DFT results

Task: estimate the DFT-LDA result for ordered Ga₀.₇₅Al₀.₂₅As₀.₅Sb₀.₅ in No. 160 (under uniaxial strain of +2% in the [11̄00] direction, other dimensions fixed).
Answer: ΔE vs. the undeformed cell 3.252 meV per atom and uniaxial stress (+ tensile, − compressive) 2.102 GPa

Task: estimate the r²SCAN+rVV10 result for BiSb3SeTe5 in Cm (remark: without LO-TO splitting).
Answer: highest Γ-point phonon frequency 173 1/cm

Task: estimate the DFT-LDA result for CoMn intermetallic in No. 221.
Answer: electronic density of states near the Fermi level (within about 0.4 eV) 0.992 states/eV per atom, spin polarisation near the Fermi level 66.13 % and maximum site-projected spin moment 2.609 μ_B

Q: What does r²SCAN+SOC give for PtCaAs₂O₈ in No. 12 (ε_biax = -1% in the (001) plane)?
A: The ΔE vs. the undeformed cell is 1.032 meV per atom and the mean in-plane normal stress in the tension-positive convention is -1.284 GPa.

Q: What does MACE-MPA-0 (machine-learned potential) give for ReNiB2 in Amm2 (remark: doubtful: it relaxed to a cell whose proportions differ from the given one's by over 8%)?
A: The cell volume per atom is 9.0 Å³ per atom.

Task: estimate the rVV10 result for magnesium lead iodide (MgPb₂I₆) in No. 12 (uniaxial strain ε = -1.5% along [010]).
Answer: cell volume per atom 40.4 Å³ per atom

Task: estimate the r2SCAN meta-GGA result for AlHgSI in No. 156 (remark: doubtful: differences from other cells or methods may come from unequal k-meshes, smearings or other settings).
Answer: average electronic part of the relative permittivity 4.998

Q: What does HSE06 hybrid DFT give for zinc metasilicate in No. 2?
A: The softest optical mode frequency at q = 0 (negative if unstable) is 82.18 1/cm.

Q: What does rev-vdW-DF2 give for ScPtPdIn intermetallic in No. 216 (ε_biax = -3.6% in the (111) plane)?
A: The electronic density of states near the Fermi level (within about 0.2 eV) is 0.469 states/eV per atom, the avg. Fermi velocity vF is 6.637 10⁵ m/s, the ΔE vs. the undeformed cell is 37.89 meV per atom and the mean in-plane normal stress in the tension-positive convention is -9.721 GPa.

Task: estimate the DFT-LDA result for Y2Mn2FeCoGe4 in C222 (remark: doubtful: the result may owe much to the strain of another method's geometry).
Answer: net spin moment 0.62 μB/atom

Q: What does HISS give for ordered Cd₀.₅Hg₀.₅S in No. 160 (under 6 GPa)?
A: The computed band gap Eg is 1.60 eV.

Task: estimate the GGA-PBEsol result for Heusler Ga₂IrLi.
Answer: cell volume per atom 13.6 Å³ per atom
When it is measured, the volume is 13.53 Å³/atom (diffraction).

Q: What does HSE06 hybrid DFT give for NbRh₂Al₃ intermetallic in No. 123 (ε_biax = -1% in the (001) plane)?
A: The electronic density of states near the Fermi level (within about 0.2 eV) is 0.319 states/eV per atom, the ΔE vs. the undeformed cell is 2.647 meV per atom and the mean in-plane normal stress in the tension-positive convention is -2.830 GPa.

Q: What does HSE06 hybrid DFT give for indium gallium aluminum antimonide (InGa₂Al₃Sb₆) in No. 156 (under 2 GPa)?
A: The lattice parameter a is 4.346 Å, the lattice parameter c is 21.34 Å, the crystallographic density Dx is 5.069 g cm⁻³, the nearest-neighbor distance averaged over all atoms is 2.646 Å, the minimum first-shell coordination distance d_min of Al is 2.630 Å and the longest Al bond length in the first coordination shell is 2.654 Å.

Q: What does GGA-PBEsol give for YIn2ScO6 in P1?
A: The crystallographic density Dx is 5.793 g cm⁻³, the nearest-neighbor distance averaged over all atoms is 2.113 Å, the lattice parameter a is 6.397 Å, the unit cell dimension b is 6.409 Å, the lattice parameter c is 6.434 Å and the avg. NN distance at the In site (6 neighbors) is 2.211 Å.

Q: What does r²SCAN+D3(BJ) give for AuBS2 in I-42d?
A: The average electronic part of the relative permittivity is 9.296 and the directionally averaged long-wavelength refractive index is 3.049.